fluorite-type NbH2 (Fm-3m): theory against experiment

Lattice constant a: lab: 4.56 Å (fluorite); 4.563 Å (diffraction); 4.55 Å (CaF2 type); 4.562 Å (CaF2 type) | calculated: PBE 4.556 Å; r2SCAN 4.545 Å; PBEsol 4.515 Å
Cohesive energy: lab: 4.13 eV per atom | calculated: r2SCAN+rVV10 4.1 eV/atom; r2SCAN 3.97 eV/atom; PBE 4.09 eV/atom; the RPA on formation and cohesion (on PBE's orbitals) 4.04 eV/atom
Volume: lab: 7.92 Å³/atom (diffraction) | calculated: revPBE 7.927 Å³/atom; PBE 7.881 Å³/atom; PW91 7.908 Å³/atom; r2SCAN+rVV10 7.78 Å³/atom; MS2 7.753 Å³/atom; LDA 7.562 Å³/atom; PET-OMat-S (machine-learned potential) 8.002 Å³/atom; r2SCAN 7.83 Å³/atom; WC 7.75 Å³/atom; PBEsol 7.668 Å³/atom; MACE-MPA-0 (machine-learned potential) 7.864 Å³/atom; PET-OMAD-S (machine-learned potential) 7.682 Å³/atom